Calculated properties

Crystal & Symmetry & Case & Theory & Remark & V/N [Å³ per atom] & lab value \\
\hline
blue gold (AuIn2) & - & - & SCAN & - & 23 & volume = 22.91 Å³/atom (diffraction) \\
MnFePdNi5 & P4/mmm & - & PBEsol & - & 11 & - \\
Fe7PtPd6 & P4/mmm & - & EAM (force field) & - & 13 & - \\
NiAs-type AuSn & - & (10-10)-plane biaxial strain: +3% & PBEsol & - & 23 & unstrained AuSn (P63/mmc): volume = 22.35 Å³/atom (diffraction) \\
LiGaMo2O8 & P-1 & (010)-plane biaxial strain: -3.6% & PBEsol & - & 12 & unstrained LiGaMo2O8 (P-1): volume = 12.93 Å³/atom (293 K, diffraction) \\
TiNb3Ru6Al2 & P-3m1 & - & PET-OMat-S (machine-learned potential) & - & 15 & - \\
GeTi3O8 & P312 & under uniaxial strain of -3% in the [0001] direction & r2SCAN & - & 23 & - \\
ordered Zr0.75Ti0.25Si & Pm & under uniaxial strain of -3% in the [010] direction & r2SCAN & - & 17 & - \\
indium (In) & I4/mmm & - & PBEsol & - & 26 & volume = 26.02 Å³/atom (diffraction) \\
HfTiO4 & C2/m & +3% biaxial strain in the (010) plane & r²SCAN+D3(BJ)-ATM & - & 13 & - \\
TiTaCo6 & P4/mmm & - & PBE & - & 12 & - \\
Ge2As2Te5 & P-3m1 & under uniaxial strain of +1% in the [11-20] direction & rev-vdW-DF2 & - & 28 & - \\
ordered In0.5Ga0.5P0.5As0.5 & Pmm2 & (100)-plane biaxial strain: +0.5% & PBE+D3(BJ) & - & 25 & - \\
Na3AlP2 & C2/c & - & PBEsol & doubtful: it relaxed to a cell whose proportions differ from the given one's by over 8% & 22 & Na3AlP2 (Ibam): volume = 22.63 Å³/atom (diffraction) \\
silicon-III & - & (001)-plane biaxial strain: -1% & PET-OMAD-S (machine-learned potential) & - & 18 & unstrained Si (Ia-3): volume = 18.26 Å³/atom (diffraction) \\
Ti3IrSi4 & Pm & under uniaxial strain of -2% in the [001] direction & PET-OMat-S (machine-learned potential) & - & 14 & - \\
ordered Cd0.8Hg0.2Te & P3m1 & - & PBEsol & - & 34 & - \\
W2MoS3Se3 & Cm & (001)-plane biaxial strain: +0.8% & PBE+D3(BJ) & - & 19 & - \\
Al2NP & R3m & (0001)-plane biaxial strain: +1.5% & PBE & - & 16 & - \\
ordered W0.875Mo0.125 & P-4m2 & under uniaxial strain of -1.5% in the [110] direction & EAM (force field) & - & 17 & - \\
ordered Ga0.5Al1.5O3 & R3 & under uniaxial strain of +3% in the [0001] direction & PBEsol & - & 9 & - \\
Y3TiO6 & P-62m & (0001)-plane biaxial strain: +0.75% & PBEsol & - & 17 & - \\
FePtNi2 & R-3m & under uniaxial strain of -1% in the [0001] direction & PBEsol & - & 12 & - \\
Y4Co9Si5 & R-3m & - & PBE & - & 14 & - \\